First-principles data

Task: estimate the HSE06@PBE result for perovskite SrBiO3 (+3% biaxial strain parallel to (001)).
Answer: calculated min. direct gap 1.719 eV

Task: estimate the rev-vdW-DF2 result for Nb2W2Se5Te3 [P3m1] (ε_biax = +1% in the (0001) plane, all other strains zero).
Answer: average DOS within approximately ±0.4 eV of the Fermi level 0.421 states/eV per atom, strain energy 2.292 meV/atom and mean in-plane stress σ∥ (positive = tensile) 1.752 GPa

Task: estimate the r2SCAN meta-GGA result for PtAl2 [P4/mmm].
Answer: average volume per atom 17 A^3/atom
When PtAl2 (Fm-3m) is measured, the volume is 17.20 Å³/atom (diffraction).

Q: What does DFT (PBE) give for Hf2NbTi2C5 [R3m] (-0.75% biaxial strain in the (0001) plane)?
A: The average volume per atom is 11 A^3/atom.

Q: What does DFT (PBE) give for NaO [P6_3/mmc] (remark: doubtful)?
A: The average DOS within approximately ±0.4 eV of the Fermi level is 1.792 states/eV per atom.

Q: What does DFT (PBE) give for V4Ni4PbSi3 [P-43m]?
A: The ρ is 6.840 g/cm3, the mean nearest-neighbour distance is 2.379 angstrom, the lattice parameter along the a axis is 5.617 angstrom and the mean distance d_avg of the 10 nearest atoms from the Pb site is 2.725 angstrom.

Task: estimate the DFT (PBE) result for zinc-blende GaP [F-43m].
Answer: lattice parameter along the a axis 5.501 angstrom, ρ 4.017 g/cm3 and mean nearest-neighbour distance 2.382 angstrom
In experiments on it, a = 5.451 Å (zincblende, 300 K) and the density is 4.13 g/cm³ (theoretical density).

Q: What does PET-OMat-S (machine-learned potential) give for Ge2SnSe2Te [Imm2] (remark: without LO-TO splitting)?
A: The ω_max(Γ) is 171 cm⁻¹.

Task: estimate the r2SCAN meta-GGA result for tetragonal SrSnO3 [I4/mcm].
Answer: ρ 6.342 g/cm3, mean nearest-neighbour distance 2.165 angstrom, lattice parameter along the a axis 5.685 angstrom, cell length c 8.240 angstrom and smallest separation between any tin atom and another atom 2.053 angstrom
Experimentally, SrSnO3 (orthorhombic, Pnma) has a density of 6.56 g/cm³ (powder, X-ray density).

Task: estimate the PET-OMat-S (machine-learned potential) result for BiCuSeO [P4/nmm] (-2% biaxial strain parallel to (110)).
Answer: strain energy 5.553 meV/atom and mean in-plane stress σ∥ (positive = tensile) -2.639 GPa

Task: estimate the BLYP result for HfNiZn5 [P4/mmm].
Answer: average DOS within approximately ±0.2 eV of the Fermi level 0.435 states/eV per atom

Task: estimate the MACE-MPA-0 (machine-learned potential) result for Zr3TiO8 [C222] (-1.5% biaxial strain parallel to (100)).
Answer: strain energy 3.706 meV/atom and mean in-plane stress σ∥ (positive = tensile) -2.813 GPa

Q: What does DFT (PBEsol) give for Cs2Tl2Br3Cl3 [Fmm2] (-1.6% axial strain in the [010] direction) (remark: doubtful: the gap is so narrow that the bands may be inverted)?
A: The hole effective mass (harmonic mean over directions) is 0.441 m_0.

Q: What does GW (G₀W₀@PBE) give for HfSnO4 [P-4m2]?
A: The calculated energy band gap is 2.9 eV.

Q: What does DFT (PBE) give for BaSrHfZrO6 [F-43m] (remark: doubtful: it includes the strain energy of another functional's geometry)?
A: The enthalpy of formation is -3.4 eV per atom.

Q: What does SevenNet-0 (machine-learned potential) give for a two-dimensional crystal of VNbS4 (strained +1% along both in-plane axes)?
A: The strain energy is 2.214 meV/atom and the mean normal membrane stress (tension positive) is 1.116 N/m.

Q: What does rev-vdW-DF2 give for Sc2SeTe2 [R-3m]?
A: The average volume per atom is 27 A^3/atom.

Task: estimate the PET-OMat-S (machine-learned potential) result for Pb3Sn2Se2Te3 [I4mm] (at p = 2 GPa).
Answer: average volume per atom 31 A^3/atom

Task: estimate the DFT (PBEsol) result for CuZnO2 [P3m1].
Answer: min. optical phonon freq. at Γ (imag. as negative) 81.35 cm⁻¹

Q: What does DFT (PBEsol) give for Hf2SiN4 [Fd-3m] (+2% biaxial strain parallel to (111))?
A: The average volume per atom is 12 A^3/atom.

Q: What does DFT (PBE) give for TaNbMo2P4 [Pmm2]?
A: The average volume per atom is 15 A^3/atom.

Q: What does PET-OMat-S (machine-learned potential) give for LiPSe2 [P4/mmm]?
A: The compression modulus is 66 GPa.

Q: What does vdW-DF-C09 give for fluorite-type SnO2 (remark: doubtful)?
A: The average DOS within approximately ±0.2 eV of the Fermi level is 0.021 states/eV per atom.

Task: estimate the PBE+D3(BJ) result for Al4PAs2Sb [Pm].
Answer: calculated min. direct gap 0.691 eV

Q: What does WC give for fct FePt (-0.8% biaxial strain parallel to (001))?
A: The net spin moment is 1.6 μB/atom.
Experimentally, unstrained FePt (P4/mmm) has a net moment of 1.7 μB/atom.

Q: What does HSE06@PBE give for LiInS2 [Pna2_1] (+2.25% shear deformation between [100] and [010])?
A: The calculated min. direct gap is 3.091 eV.
In the lab, unstrained LiInS2 (orthorhombic wurtzite-type (beta-NaFeO2 type), Pna21) shows a band gap of 3.57 eV (single crystal, 300 K, optical absorption edge).

Task: estimate the r2SCAN meta-GGA result for ZrTiCl8 [P2] (ε_biax = +1.5% in the (001) plane, all other strains zero) (remark: doubtful).
Answer: hole effective mass (harmonic mean over directions) 2.023 m_0

Q: What does PET-OMAD-S+D3(BJ) (machine-learned potential) give for Ta2NiS5 [Cmcm] (remark: without LO-TO splitting)?
A: The ω_max(Γ) is 413 cm⁻¹.
Experiment gives Ta2NiS5 (Cmcm) a highest zone-centre phonon of 393 cm⁻¹ (the highest Raman-active mode, by Raman scattering, on a single crystal).

Q: What does DFT (PBEsol) give for GeSiO4 [Pc] (+0.5% axial strain in the [010] direction)?
A: The hole effective mass (harmonic mean over directions) is 2.659 m_0, the strain energy is 0.025 meV/atom and the uniaxial normal stress (compression negative) is 0.201 GPa.

Q: What does DFT (PBEsol) give for CoNiGeSi [P21] (-1.5% biaxial strain in the (010) plane) (remark: doubtful)?
A: The longest Si–X distance (X = first-shell neighbor) is 2.808 angstrom.

Q: What does r2SCAN meta-GGA give for Sn [Ia-3] (remark: without LO-TO splitting)?
A: The ω_max(Γ) is 172 cm⁻¹.
Measurements on Sn (beta-Sn, body-centred tetragonal, I41/amd) find a highest zone-centre phonon of 125.1 cm⁻¹ (300 K, Raman scattering).

Task: estimate the DFT-LDA result for SiWO4 [Cmmm] (at the lattice parameters of SiGeO4).
Answer: mean nearest-neighbour distance 1.725 angstrom and mean distance d_avg of the 6 nearest atoms from the W site 1.944 angstrom